Compound, Symmetry, System, experiment, Theory, Remark, Result
SnSiS2Se2, C2, -, -, PBEsol, -, direction-averaged optical dielectric constant 6.750; zero-frequency electronic refractive index (directional average) 2.598
ZrTa3C4, P21/m, "neutral missing C atom (v_C) (next to 3 Ta and 3 Zr), 32-atom cell", -, PBE, -, electronic density of states near the Fermi level (within about 0.4 eV) 0.323 states/eV per atom
CoAu3, Pm-3m, -, -, LAK, not the ground state, highest spin magnetic moment among all atomic sites 2.037 μB
alpha-SnS, Pnma, "sheet, 2 layers", "bulk SnS (orthorhombic puckered-layer (Pmcn), Pnma): smallest direct gap = 1.28 eV (300 K, polarized reflection/transmission)", vdW-DF-cx, -, calculated E_g^dir 1.213 eV
InGa4As5, I-4, -, -, PET-MAD-S 1.6+D3(BJ) (machine-learned potential), without LO-TO splitting, highest phonon wavenumber at q = 0 (without LO–TO splitting) 259 cm⁻¹
ScInN2, P4/nmm, "neutral missing N atom (v_N) (next to 1 In and 5 Sc), 32-atom cell", -, PBE, doubtful, total spin magnetic moment of the cell 0.000 μB; highest spin magnetic moment among all atomic sites 0.000 μB
Zr3RuW2Si3, -, "(010) film, about 12 Å thick ({10-10} on the underlying hexagonal axes), with Ti for the outermost Si", -, r2SCAN, -, work function φ 3.67 eV
ZrTiSi4, F222, -, -, PBEsol, -, lattice constant a 4.921 Å; lattice parameter b 8.405 Å; lattice parameter c 8.754 Å; crystal density 4.612 g/cm³; average nearest-neighbor distance 2.591 Å; shortest interatomic distance d_min 2.575 Å
CeCo2Si2, I4/mmm, "neutral missing Ce atom (v_Ce), 25-atom cell", -, PBEsol, -, mean outward NN displacement Δr around the defect -0.006 Å; maximum host-atom displacement 0.047 Å
hcp Sc, P63/mmc, "(0001) surface, 20.6 Å film", -, LDA, doubtful: it includes the strain energy of another functional's geometry, surface energy 1.41 J/m²
Ga4AlAs5, Imm2, -, -, PBEsol, -, lattice constant a 4.028 Å; lattice parameter b 20.11 Å; lattice parameter c 5.682 Å; crystal density 4.909 g/cm³; average nearest-neighbor distance 2.461 Å; shortest interatomic distance d_min 2.458 Å
In3GaSe3S, P3m1, "substitutional N impurity at the S site (N_S), under -3% of biaxial strain in the (0001) plane (on the ordered crystal's own axes), 1 in 4", -, LDA, "doubtful: the moment doesn't fit the electron count, so bands are partly filled on this k-mesh", total spin magnetic moment of the cell 0.556 μB; highest spin magnetic moment among all atomic sites 0.214 μB
HfSiC2, P63mc, "(11-20) surface, 8.4 Å film", -, HSE06@PBE, -, calculated E_g^dir 1.256 eV
InGaAl3As5, Imm2, -, -, PET-OMAD-S (machine-learned potential), -, heat of formation -0.35 eV per atom
bcc indium metal, -, "(111)-oriented surface, 6.6 Å film", -, WC, doubtful, electronic density of states near the Fermi level (within about 0.2 eV) 0.553 states/eV per atom
Mg2Zn4Se3Te3, P3m1, -, -, mBJ, -, calculated width of the largest electronic gap close to E_F 1.933 eV; calculated ε(lowest unoccupied) − ε(highest occupied) 1.933 eV
elemental silicon, I41/amd, under +1% of biaxial strain in the (001) plane, "unstrained Si (phase not stated): band gap = 1.12 eV (298 K, indirect, bulk)", GFN1-xTB (tight binding), -, calculated width of the largest electronic gap close to E_F 0.472 eV; calculated ε(lowest unoccupied) − ε(highest occupied) 0.472 eV
InGa3P4, Cm, "(010)-oriented surface, 9.8 Å film", -, PBEsol, -, electron affinity (EA) 4.36 eV
Si3Ge2Sn, P3m1, "neutral antisite Ge on the Si sublattice (Ge_Si) (next to 1 Ge and 3 Sn), 24-atom cell, from the pure elements", -, PBEsol, -, formation enthalpy -0.07 eV
PtPdSi2, Pmc21, "substitutional Au impurity at the Pt site (Au_Pt), 1 in 8", -, SevenNet-0 (machine-learned potential), -, substitution energy 1.47 eV
CoNbO4, C2/m, "(100) surface, 11.5 Å film", -, PBEsol, "doubtful: the cells may differ in a second way, such as a distortion that only some of them made, so their differences needn't come from the stated change", electron affinity (EA) 6.77 eV
rock-salt CsCl, Fm-3m, "(001) surface, 10.4 Å film", bulk CsCl (Pm-3m): band gap = 8.2 eV, HSE06@PBE, -, calculated E_g^dir 5.943 eV
CaZnCu4, Cmmm, -, -, revPBE, -, electronic density of states near the Fermi level (within about 0.4 eV) 0.412 states/eV per atom
Al3InO6, Pc, -, -, PBEsol, -, m_e* 0.32 m0